DFT results

PBE gives the (0 1 0) facet of ordered ZnS0.5Se0.5 (Pmc2_1) (thickness t = 6.8 Å) an ionization potential of 5.7 eV.
optB88-vdW gives an ultrathin sheet of ordered SnS1.25Se0.75 (Cm) (thickness of 2 layers) (remark: doubtful) an ionization potential of 6.4 eV.
r²SCAN predicts that the (11-20) facet of Mg2PCl (P-6m2) (thickness t = 11.2 Å) has an ionization potential of 5.1 eV.
PBE predicts that the (0001) facet of low quartz (SiO2) (thickness t = 10.9 Å) has an ionization potential of 8.3 eV. Experiment gives SiO2 (amorphous) an ionisation energy of 9.4 eV.
vdW-DF-C09 gives the (110) surface of rock-salt YN (Fm-3m) (10.4 Å film) an ionization potential of 2.7 eV.
PBE0@PBE predicts that an ultrathin sheet of InSe (indium selenide) (R3m) (thickness of 2 layers) has an ionization potential of 6.3 eV.
PBE+D3(BJ) predicts that a sheet of Tl2O (R-3m) (1 layer) has an ionization potential of 4.8 eV.
PBE predicts that the (11-20) facet of LuYSe2F2 (R-3m) (thickness t = 6.1 Å) has an ionization potential of 4.8 eV.
PBEsol gives the (110) surface of YVO4 (I41/amd) (7.5 Å film) an ionization potential of 7.5 eV.
LDA gives the (1 0 0) facet of ordered Ga0.4Al0.6As (Imm2) (thickness t = 8.1 Å) an ionization potential of 5.4 eV.
SCAN predicts that the (1 1 0) facet of cubic AlSb (thickness t = 6.6 Å) has an ionization potential of 5.1 eV. As measured, it has an ionisation energy of 5.22 eV ((110) face).
vdW-DF2 gives the (1 1 0) facet of zinc-blende InP (F-43m) (thickness t = 16.6 Å) an ionization potential of 5.4 eV. Measurements on it find an ionisation energy of 5.85 eV ((110) face, photoemission).
PBEsol gives the (11-20) facet of ZnSiCS (R3m) (thickness t = 8.2 Å) an ionization potential of 4.9 eV.
rev-vdW-DF2 predicts that an ultrathin sheet of PtPdS4 (platinum palladium sulfide) (P2/m) (1-layer) has an ionization potential of 6.5 eV.
WC gives the (11-20) facet of GaBP2 (P3m1) (thickness t = 5.3 Å) an ionization potential of 5.3 eV.
MS2 gives the (110) surface of zinc-blende CdSe (F-43m) (12.9 Å film) an ionization potential of 5.8 eV. Measurements on CdSe (phase not stated) find an ionisation energy of 6.62 eV (single crystal, (110) face, 1x1 surface).
LDA predicts that the (11-20) facet of SrAgAs (strontium silver arsenide) (P6_3/mmc) (thickness t = 4.4 Å) has an ionization potential of 4.0 eV.
PBEsol gives the (1 0 0) facet of Ge3Si2C (Imm2) (thickness t = 3.6 Å) an ionization potential of 4.6 eV.
HSE06@PBE predicts that an ultrathin sheet of 2H-CdI2 (thickness of 4 layers) has an ionization potential of 6.8 eV.
PBEsol gives the (1 0 0) facet of GeSi2 (C2/m) (d_slab = 11.7 Å, hydrogen termination) an ionization potential of 4.5 eV.
HSE06 gives an ultrathin sheet of Bi2Te3 (bismuth telluride) (R-3m) (1-layer) an ionization potential of 5.7 eV. In the lab, Bi2Te3 (R-3m) shows an ionisation energy of 5.3 eV (photoemission threshold).
HSE06 predicts that the (1 0 0) facet of PbSnSe2 (lead tin selenide) (P4/nmm) (thickness t = 8.7 Å) has an ionization potential of 4.8 eV.
LDA gives the (100) surface of Ga2AlAs3 (I-4m2) (10.2 Å film) an ionization potential of 5.3 eV.
PBE predicts that the (1 1 0) facet of rock-salt ScN (thickness t = 16.0 Å) has an ionization potential of 3.3 eV.